- C2 Fe2 Sm1 (I4/mmm, #139): r2SCAN (remark: doubtful: the cells may be in different spin or electronic states, so their differences needn't come from the stated change) density of states within about 0.2 eV of the Fermi level 1.002 states/eV per atom, spin polarisation near the Fermi level 69.99 %
- Nb2 Re1 S8 W1 (Amm2, #38): SG4 density of states within about 0.4 eV of the Fermi level 0.357 states/eV per atom
- hexagonal Cr2N: PBEsol density of states within about 0.2 eV of the Fermi level 1.025 states/eV per atom
- Cu1 Ge6 Y2 (Amm2, #38), +2% uniaxial strain along [010]: r2SCAN lattice constant a 4.071 Å, lattice constant b 4.084 Å, lattice constant c 21.25 Å, density 6.365 g/cm³, mean distance to the nearest neighbour 2.552 Å, shortest distance from Ge to its first shell of neighbours 2.314 Å [measured: Cu1 Ge6 Y2 (Amm2): a = 4.107, b = 3.995, c = 20.937 Å (polycrystal, powder X-ray diffraction, on the paper's own axes)]